DFT results

## trigonal BaSi2 (P-3m1)
MACE-MPA-0 (machine-learned potential) results
formation energy: -0.34 eV/atom
experiment: BaSi2 (Pnma): formation enthalpy = -140 kJ/mol (powder, Knudsen effusion vapour pressures)

## fcc Ag
PBE results
atomic volume: 17.8 Å³/atom
experiment: volume = 17.05 Å³/atom (293 K, diffraction)

## Hf2N5Nb2Zr (R3m), under uniaxial strain of +3.6% in the [11-20] direction, other dimensions fixed
PBEsol results
mean nearest-neighbour distance: 2.213 Å
min. Nb–1NN distance: 2.202 Å
maximum distance from Nb to its first-shell neighbors: 2.287 Å

## Au2PbSb2 (Cmcm)
optB88-vdW results
density of states N(E) averaged over approximately E_F ± 0.2 eV: 0.548 states/eV per atom

## CuPr2S4 (I4/mmm)
PBEsol results
density of states N(E) averaged over approximately E_F ± 0.2 eV: 2.355 states/eV per atom
DOS spin polarization near E_F: 95.31 %
maximum local spin moment: 1.891 μB

## Al2CoCu (P4/mmm)
SevenNet-l3i5 (machine-learned potential) results
remark: doubtful: it relaxed to a cell whose proportions differ from the given one's by over 8%
atomic volume: 12.8 Å³/atom

## cubic double perovskite NiO6Sr2W
MACE-MPA-0 (machine-learned potential) results
atomic volume: 12.8 Å³/atom
experiment: NiO6Sr2W (I4/m): volume = 12.22 Å³/atom (diffraction)

## CGeLi4O6 (C2)
MACE-MPA-0 (machine-learned potential) results
atomic volume: 10.5 Å³/atom

## BiKO2 (R-3m), at the lattice parameters of RbBiO2
BLYP results
hole effective mass m_h* harmonically averaged over directions: 2.721 m₀

## Nb3Sn (Pm-3m)
revPBE results
density of states N(E) averaged over approximately E_F ± 0.2 eV: 1.045 states/eV per atom

## CrN3NbZr (Imm2)
MACE-MPA-0 (machine-learned potential) results
remark: without LO-TO splitting
highest Γ-point phonon frequency: 472 cm⁻¹

## CoInNi (P3m1)
PBEsol results
formation energy: 0.10 eV/atom

## cubic O3PbZr (Pm-3m)
LDA results
atomic volume: 13.9 Å³/atom
experiment: O3PbZr (Pbam): volume = 14.27 Å³/atom (100 K, diffraction)

## Ge2SbScTe5 (P3m1)
rev-vdW-DF2 results
effective mass of electrons: 0.38 m₀

## AlIn4N5 (R3m)
SevenNet-l3i5 (machine-learned potential) results
Hill-averaged shear modulus G_H: 53.23 GPa
aggregate Young's modulus Y (VRH): 141.1 GPa
C11: 221.7 GPa
C12: 97.33 GPa
C13: 81.01 GPa
C33: 253.0 GPa

## I2MgO6 (P21), shear strain of +2.25% between the [010] and [001] directions
LDA results
remark: doubtful
hole effective mass m_h* harmonically averaged over directions: 2.160 m₀

## HfS2, two-dimensional crystal
HSE06@PBE results
calculated energy gap: 2.28 eV

## YSc5N6 (Pmmm)
MACE-MPA-0 (machine-learned potential) results
Hill-averaged shear modulus G_H: 151.6 GPa
aggregate Young's modulus Y (VRH): 355.6 GPa
ν_VRH: 0.172
longitudinal wave velocity of the polycrystalline aggregate: 9.184 km/s
transverse acoustic velocity v_T in polycrystalline form: 5.777 km/s
elastic-constant Debye temperature T_D: 824.4 K

## La2O3 (P-4m2)
r²SCAN results
atomic volume: 18.7 Å³/atom
experiment: La2O3 (Ia-3): volume = 18.62 Å³/atom (diffraction)

## Ba3O4Sr (Pm-3m), ε_[001] = +3%, uniaxial
optB88-vdW results
atomic volume: 20.8 Å³/atom

## Sn3SiGe4 (Cm), -1% biaxial strain in the (001) plane
PBEsol results
strain energy per atom: 1.768 meV/atom
mean biaxial stress (tension positive): -1.043 GPa

## ClCsHK (P4mm)
r²SCAN results
effective mass of electrons: 0.90 m₀

## CdMgS4Zn2 (Pm)
PBE0 results
calculated direct band gap: 3.698 eV

## HfO4Si (Cmmm)
PBE results
remark: without LO-TO splitting
highest Γ-point phonon frequency: 831 cm⁻¹
experiment: HfO4Si (I41/amd): highest zone-centre phonon = 1022 cm⁻¹ (powder, Raman spectroscopy)